DFT results

[PBE] HfZrN2 in P-3m1: computed band gap Eg = 0.00 eV
[r²SCAN+D3(BJ)] InS in P-6m2, on the lattice of InSe: computed band gap Eg = 0.73 eV; vs experimental value: unstrained InS (β, orthorhombic, Pnnm): band gap = 2.07 eV (indirect)
[PBEsol] GaAl3N4 in Pm: computed band gap Eg = 3.48 eV; vs experimental value: Al0.75Ga0.25N (alloy, wurtzite, P63mc): band gap = 5.25 eV (film, 300 K, deep-UV photoluminescence)
[HSE06@PBE] InAlPSb in Pmm2, +2.4% uniaxial strain along [001], other dimensions held: computed band gap Eg = 0.73 eV
[HSE06@PBE] LaSi2TaO8 in I-4m2: computed band gap Eg = 4.96 eV
[GW (G0W0 from PBEsol)] WZ AlAs, +1.5% shear strain between [0001] and [11-20] (remark: doubtful: the k-points may have missed a band edge, or a crossing of bands): computed band gap Eg = 2.31 eV; vs experimental value: unstrained AlAs (cubic, F-43m): band gap = 2.16 eV (indirect)
[LDA (VWN)] GeSnO4 in Cmmm, +3% uniaxial strain along [010]: computed band gap Eg = 0.75 eV
[r²SCAN+rVV10] WMoSe4 in P-3m1, on the lattice of WMoS4: computed band gap Eg = 0.51 eV; vs experimental value: Mo0.5W0.5Se2 (monolayer, P63/mmc): optical gap = 1.65 eV (monolayer, 12 K, photoluminescence)
[HSE06] WMoSeTe3 in P3m1, -0.8% biaxial strain in the (0001) plane: computed band gap Eg = 1.07 eV
[AM05] KLaNBr in R3m: computed band gap Eg = 2.19 eV
[r2SCAN] LiMg6CrO8 in P4/mmm: computed band gap Eg = 1.12 eV
[LDA] MoW2S9 in Cmmm: computed band gap Eg = 0.00 eV
[PBE] Pd4B3 in C2/c: computed band gap Eg = 0.00 eV
[r²SCAN+rVV10] Mo2VReS8 in P-6m2: computed band gap Eg = 0.00 eV
[SCAN] Si in Pm-3m: computed band gap Eg = 0.00 eV; vs experimental value: Si (Fd-3m): band gap = 1.12 eV (298 K, undoped)
[optB88-vdW] wurtzite LiCl: computed band gap Eg = 5.93 eV; vs experimental value: LiCl (Fm-3m): optical gap = 8.6 eV (lowest absorption peak)
[WC] NaLi2H3 in P-3m1: computed band gap Eg = 3.70 eV
[PBE] Li4Cd2SnGeS8 in Pm, at 1 GPa: computed band gap Eg = 2.23 eV
[HSE06@PBE] Y2MgSe4 spinel: computed band gap Eg = 2.25 eV
[PBE] YNbO4 in P-4m2: computed band gap Eg = 1.71 eV; vs experimental value: YNbO4 (C2/c): band gap = 4.4 eV (transmittance)
[PBE] B2NP in R3m, -1.5% biaxial strain in the (0001) plane (remark: doubtful: the gap is so narrow that the bands may be crossed or inverted): computed band gap Eg = 0.04 eV
[GW (G0W0 from LDA)] 2H-WSe2 in P63/mmc: computed band gap Eg = 1.42 eV; vs experimental value: band gap = 1.2 eV (indirect)
[TPSS] TaSi2C2Sn in P3m1: computed band gap Eg = 0.00 eV
[PBE] NiAg2Hg in C2/m, -1.6% biaxial strain in the (100) plane: computed band gap Eg = 0.00 eV
[PBE] GaSnB2 in R-3m, at 7.5 GPa: computed band gap Eg = 0.00 eV
[HSE06@PBE] Hf5S2Se8 in P-3m1, +3% biaxial strain in the (0001) plane, other dimensions held: computed band gap Eg = 1.35 eV; vs experimental value: unstrained HfS0.4Se1.6 (alloy, CdI2-type layered hexagonal, P-3m1): band gap = 1.35 eV (300 K, optical absorption)
[PBE+D2] Ge4SSe2Te in Pm, Pm order with 22% unlike pairs: computed band gap Eg = 0.68 eV
[GW (G0W0 from PBE)] rhombohedral perovskite RbGeI3: computed band gap Eg = 0.69 eV
[GLLB-SC] Y2TaNbO8 in P2, at 4 GPa: computed band gap Eg = 6.12 eV
[HSE06@PBE] Al4P3As in P-4m2, +2.25% biaxial strain in the (001) plane, other dimensions held: computed band gap Eg = 2.19 eV
[PBEsol] Hf4Sn2SiGeO16 in Pmmm, +1% uniaxial strain along [010]: computed band gap Eg = 1.67 eV
[HSE06@PBE] InGaAlAs3 in Pmm2: computed band gap Eg = 1.42 eV